{"formula": "hexagonal molybdenum diselenide", "sg": "P-6m2", "case": "at 2 GPa", "xc": "DFT-HSE06", "computed electronic band gap [eV]": 1.33, "observed": "MoSe2 (P63/mmc) at ambient pressure: band gap = 1.11 eV"}
{"formula": "Al", "sg": "R-3m", "xc": "BEEF-vdW", "mean density of states in a window of roughly ±0.2 eV centred on EF [states/eV per atom]": 0.412, "Fermi-surface average of vF [10⁵ m/s]": 12.47}
{"formula": "Li4Co7O16", "sg": "P21", "xc": "r²SCAN+rVV10", "total magnetic moment per atom [Bohr magnetons per atom]": 0.41}
{"formula": "Mg2La3AlO8", "sg": "Amm2", "xc": "DFT-PBEsol", "CBM effective mass [m_e]": 0.67}
{"formula": "monoclinic O2BrF", "sg": "Cc", "case": "at 3 GPa", "xc": "r²SCAN+D3(BJ)", "computed electronic band gap [eV]": 2.68}
{"formula": "monoclinic Pt5Cu7", "sg": "Cm", "xc": "DFT-r2SCAN", "mean density of states in a window of roughly ±0.4 eV centred on EF [states/eV per atom]": 0.584}
{"formula": "L12 Fe3Ge", "xc": "MVS", "mean density of states in a window of roughly ±0.2 eV centred on EF [states/eV per atom]": 0.380, "Fermi-surface average of vF [10⁵ m/s]": 5.388, "electron spin polarization in an energy window around EF [%]": -1.70, "highest spin moment of any atom [μ_B]": 2.698, "observed": "ordered moment = 2.2 μB (for Fe, by magnetisation measurements)"}
{"formula": "tetragonal MnFe2In", "sg": "P4/mmm", "xc": "DFT-HSE06", "remark": "doubtful", "formation energy per atom [eV/atom]": 0.09}